Simulation summary

| crystal | space group | system | theory | remark | net spin moment [Bohr magnetons per atom] | experiment |
|---|---|---|---|---|---|---|
| AlCuTi<sub>2</sub> | P4/mmm, #123 | - | PBEsol | - | 0.00 | - |
| Co | Fm-3m | - | PBE | - | 1.65 | saturation moment per atom 1.7 μB (close-packed cubic) |
| Al<sub>2</sub>NiCo | P4/mmm, #123 | (001)-plane biaxial strain: +3% | r2SCAN+rVV10 | - | 0.18 | - |
| rhombohedral bismuth ferrite | R3c, #161 | (0001)-plane biaxial strain: +1% | PBE | - | 0.00 | BiFeO3 (perovskite): saturation moment per atom 0.01 μB (in a saturating field, 5 K, weak ferromagnetism of canted antiferromagnet, epitaxial film, SQUID magnetometry) |
| PdPtFe<sub>2</sub> | P4/mmm, #123 | collinear AFM, moments changing sign from one (110) plane to the next | PBE | - | 0.00 | - |
| IrCo5 | Amm2 | - | r2SCAN+rVV10 | - | 1.62 | - |
| VS2 | - | sheet, +3% uniaxial strain in its plane, at right angles to a shortest lattice vector, other dimensions held | RPBE | - | 0.32 | - |
| TiWHf<sub>2</sub>O<sub>8</sub> | Pm, #6 | - | r2SCAN | - | 0.12 | - |
| Ga<sub>3</sub>Ni<sub>2</sub>Co<sub>4</sub>Fe<sub>3</sub> | P-3m1, #164 | - | LDA | - | 1.09 | - |
| Al<sub>2</sub>Ga<sub>4</sub>Cr<sub>6</sub>Y | Immm, #71 | - | PBE | - | 0.00 | - |
| Fe<sub>24</sub>Ti<sub>4</sub>Hf | I-43m, #217 | - | PBE | - | 1.55 | - |
| CoAg | R-3m, #166 | - | PBE | - | 0.86 | - |
| Fe<sub>4</sub>NiMgO<sub>8</sub> | R3m, #160 | - | PBEsol | doubtful: a reported test of magnetic order or of stability may not show what is said of it | 0.43 | Fe4NiMgO8 (alloy, Fd-3m): saturation moment per atom 0.2132 μB (nanostructure, 5 K, SQUID saturation magnetization) |
| full-Heusler CrRu2Al | Fm-3m | - | PBE | not the ground state | 0.27 | - |
| FePd<sub>3</sub> | R-3m, #166 | - | revTPSS | - | 0.98 | FePd3 (Cu3Au type, Pm-3m): saturation moment per atom 1 μB (approximate value) |
| LaRuFe2O6 | R3 | - | WC | - | 0.10 | - |
| AlFeCo<sub>2</sub> | Fm-3m, #225 | +1.5% [001] uniaxial strain, lateral dimensions fixed | PBE+rVV10L | - | 1.25 | unstrained AlFeCo2 (Fm-3m): saturation moment per atom 1.38 μB |
| γ′-Fe<sub>4</sub>C | - | uniaxial [110] strain of +2.4% | PBEsol | - | 1.60 | - |
| In<sub>2</sub>NiCo | P4/mmm, #123 | - | PBEsol | - | 0.18 | - |
| manganese aluminum | Pm-3m, #221 | - | r2SCAN | not the ground state | 0.00 | - |
| Pt<sub>3</sub>Fe<sub>3</sub>Mn<sub>2</sub> | Pmm2, #25 | cell parameters taken from Mn<sub>2</sub>Fe<sub>3</sub>Co<sub>3</sub> | LDA | - | 0.00 | - |
| CuMnTe<sub>2</sub> | P-3m1, #164 | - | LDA | - | 0.93 | - |
| Ni<sub>5</sub>Pd<sub>4</sub>Fe<sub>2</sub>Mn | Pmm2, #25 | (001)-plane biaxial strain: +1% | r2SCAN | - | 1.28 | - |
| Ni<sub>3</sub>Y<sub>2</sub>Ge<sub>3</sub>Si<sub>2</sub> | Ibam, #72 | - | PBE | - | 0.00 | - |